Computed values

2H-WSe2 (P63/mmc); TASK; calculated energy band gap 1.37 eV [experimental value: band gap = 1.16 eV (single crystal, indirect, photocurrent spectroscopy)]
PbZnSn2Se4 (Pmmm); GGA-PBEsol; volume per atom 24.8 Å³/atom
W8NbMo (P-1); r²SCAN (remark: doubtful); density of states within about 0.2 eV of the Fermi energy 0.420 states/eV per atom
In3Ga3N2P2As2 (P1); LDA; density of states within about 0.4 eV of the Fermi energy 0.084 states/eV per atom
TiZn3 (P63/mmc); r²SCAN; density of states within about 0.2 eV of the Fermi energy 0.454 states/eV per atom
HfNiSi4 (C2/m); r²SCAN; calculated energy band gap 0.00 eV
BaSrMo2O8 (Pm), +0.8% (100) biaxial strain; HSE06; calculated energy band gap 5.64 eV [experimental value: BaSrMo2O8 (alloy, I41/a): band gap = 4.71 eV (nanostructure, UV-visible absorption)]
Cs3Ag3As2 (R-3m); MVS; hole eff. mass (directional harmonic avg.) 1.178 m_e
Na2Ti2O5 (C2/m); r²SCAN; volume per atom 13.5 Å³/atom
RbKAuBi (Ama2); r2SCAN+D3(BJ)-ATM; E_form -0.51 eV per atom
CsYSnCl6 (P312), -1.5% (0001) biaxial strain; r2SCAN+SOC; total energy per atom referenced to zero strain 1.339 meV atom⁻¹; avg. in-plane stress (+ = tension) -0.376 GPa
In3AlAsSb3 (R3m); HISS; calculated direct band gap 0.511 eV; hole eff. mass (directional harmonic avg.) 0.114 m_e